DFT results

Task: estimate the LDA result for Ta$_{2}$O$_{5}$ (tantalum pentoxide) in Cmmm (uniaxially strained by -1% along [010]) (remark: without LO-TO splitting).
Answer: highest-frequency Γ mode without LO–TO splitting 909 cm-1

Q: What does MACE-MPA-0 (machine-learned potential) give for Ge2Sn3O10 in Cmmm (remark: without LO-TO splitting)?
A: The highest-frequency Γ mode without LO–TO splitting is 733 cm-1.

Task: estimate the PW91 result for Sr3Cd in Fm-3m (remark: without LO-TO splitting).
Answer: highest-frequency Γ mode without LO–TO splitting 119 cm-1

Q: What does PBEsol give for Al$_{3}$As$_{2}$Sb in P3m1 (biaxially strained by +1% in the (0001) plane) (remark: without LO-TO splitting)?
A: The highest-frequency Γ mode without LO–TO splitting is 368 cm-1.

Q: What does PBEsol give for TiPtSi in Pnma (+2% biaxial strain in the (010) plane) (remark: without LO-TO splitting)?
A: The highest-frequency Γ mode without LO–TO splitting is 433 cm-1.

Q: What does PET-OMAD-S (machine-learned potential) give for L12 Pt$_{3}$Sn in Pm-3m (remark: without LO-TO splitting)?
A: The highest-frequency Γ mode without LO–TO splitting is 171 cm-1.

Q: What does PBEsol give for anti-Ruddlesden-Popper Sr$_{4}$Sb$_{2}$O (shear strain of +4.5% between the [100] and [001] directions) (remark: without LO-TO splitting)?
A: The highest-frequency Γ mode without LO–TO splitting is 302 cm-1.

Q: What does PBE give for a 2D slab of WSeTe (remark: without LO-TO splitting)?
A: The highest-frequency Γ mode without LO–TO splitting is 273 cm-1.

Task: estimate the PBE result for W2CoNi in P4/mmm (remark: not the ground state; without LO-TO splitting).
Answer: highest-frequency Γ mode without LO–TO splitting 217 cm-1

Task: estimate the r2SCAN result for the scandium yttrium aluminum oxide ScYAl$_{2}$O$_{6}$ in P-3m1 (remark: without LO-TO splitting).
Answer: highest-frequency Γ mode without LO–TO splitting 836 cm-1

Q: What does SevenNet-l3i5 (machine-learned potential) give for Sr2SeSO2 in R3m (remark: without LO-TO splitting)?
A: The highest-frequency Γ mode without LO–TO splitting is 757 cm-1.

Q: What does PET-MAD-S 1.6+D3(BJ) (machine-learned potential) give for Hg$_{3}$S$_{2}$Se in R3 (remark: without LO-TO splitting)?
A: The highest-frequency Γ mode without LO–TO splitting is 273 cm-1.

Experimentally, unstrained CuCl (F-43m) has a highest zone-centre phonon of 173 cm⁻¹ (single crystal, 80 K, Raman).
Q: What does GFN1-xTB (tight binding) give for zinc-blende CuCl in F-43m (+2% uniaxial strain along [001]) (remark: without LO-TO splitting)?
A: The highest-frequency Γ mode without LO–TO splitting is 221 cm-1.

Task: estimate the PET-OMAD-S (machine-learned potential) result for InSbAlAs3 in Imm2 (remark: without LO-TO splitting).
Answer: highest-frequency Γ mode without LO–TO splitting 318 cm-1

Q: What does PET-OMAD-S (machine-learned potential) give for GaAlSb2 in R3m (+1.2% biaxial strain in the (0001) plane) (remark: without LO-TO splitting)?
A: The highest-frequency Γ mode without LO–TO splitting is 313 cm-1.

Task: estimate the MACE-MPA-0 (machine-learned potential) result for the rubidium hafnium selenide Rb$_{4}$HfSe$_{4}$ in P-43m (remark: without LO-TO splitting).
Answer: highest-frequency Γ mode without LO–TO splitting 216 cm-1